Computed values

Q: What does HISS give for Ti3Mo2Pt (P4/mmm) (at 4 GPa)?
A: The theoretical band gap is 0.00 eV.

Q: What does HSE12 give for Ni2AuSn2 (P3m1) (at 6 GPa)?
A: The theoretical band gap is 0.00 eV.

Experiment gives AgInSe2 (I-42d) a band gap of 1.22 eV (single crystal, 295 K, optical absorption edge).
Task: estimate the HISS result for CuAu-ordered silver indium selenide (P4̄m2).
Answer: theoretical band gap 1.19 eV

Task: estimate the SCAN0 result for rhombohedral ScInS₂ (R3̄m) (-1% biaxial strain in the (0001) plane).
Answer: theoretical band gap 1.68 eV

Task: estimate the rev-vdW-DF2 result for monoclinic K₂CdThTe₄ (P2/m).
Answer: theoretical band gap 0.93 eV

Task: estimate the PBEsol0 result for triclinic NaCuHgSiSSe₃ (P1).
Answer: theoretical band gap 2.14 eV

Q: What does HISS give for tetragonal ordered CaS₀.₇₅Se₀.₂₅ (P4/mmm) (at 1.5 GPa)?
A: The theoretical band gap is 3.65 eV.

Q: What does HISS+SOC give for Mo3WO12 (P1) (+3% biaxial strain in the (001) plane)?
A: The theoretical band gap is 3.47 eV.

Q: What does rSCAN give for orthorhombic ordered In₀.₂Ga₀.₄Al₀.₄As (Imm2)?
A: The theoretical band gap is 1.25 eV.

Q: What does HSEsol give for RbAlSbH (P3m1)?
A: The theoretical band gap is 2.32 eV.

Task: estimate the MS2 result for TaMoVCrC2 (P4mm).
Answer: theoretical band gap 0.00 eV

Q: What does PBEsol+DMFT give for rhombohedral NbZrCN (R3m) (on the lattice of VZrCN)?
A: The theoretical band gap is 0.00 eV.